Computed values

[r²SCAN] MgRh3Te6 [P-31c, #163]: volume per atom = 24.6 Å³ per atom
[r²SCAN] LaMg3P3 [P63/mmc, #194]: volume per atom = 23.6 Å³ per atom
[r²SCAN] Au3PO4 [C2/c]: volume per atom = 15.9 Å³ per atom
[r2SCAN+rVV10] Ba2Cu2ThTe5 [C2/m]: volume per atom = 31.6 Å³ per atom
[r²SCAN] Na3Al3(PO4)4 [P-1]: volume per atom = 10.8 Å³ per atom
[r²SCAN] WB2P4 [P63mc, #186]: volume per atom = 13.7 Å³ per atom
[r²SCAN] NdRu3B2 [P6/mmm, #191]: volume per atom = 13.4 Å³ per atom [experiment: volume = 13.32 Å³/atom (diffraction)]
[r²SCAN] Ca2LaVO6 [Cmc21, #36]: volume per atom = 14.7 Å³ per atom
[GGA-PBE] LaZrNb8 [P4/nmm, #129]: volume per atom = 20.3 Å³ per atom
[GGA-PBE] ThGa2 [P6/mmm, #191]: volume per atom = 22.4 Å³ per atom [experiment: volume = 22.17 Å³/atom (diffraction)]
[r²SCAN] Y3Ni [Cmcm, #63], NM calculation: volume per atom = 27.0 Å³ per atom
[r²SCAN] WOs2 [P21/m, #11]: volume per atom = 14.6 Å³ per atom
[r²SCAN] Y2Al5C5 [R3m, #160]: volume per atom = 12.7 Å³ per atom
[r²SCAN] Sc2CF2 [P-3m1, #164]: volume per atom = 12.6 Å³ per atom
[r2SCAN+rVV10] lutetium thiophosphate (LuPS4) [P-1, #2]: volume per atom = 22.9 Å³ per atom [experiment: LuPS4 (P21/c): volume = 22.95 Å³/atom (diffraction)]
[r2SCAN+D4] cadmium chloride (CdCl2) [R-3m, #166]: volume per atom = 25.1 Å³ per atom [experiment: volume = 24.94 Å³/atom (diffraction)]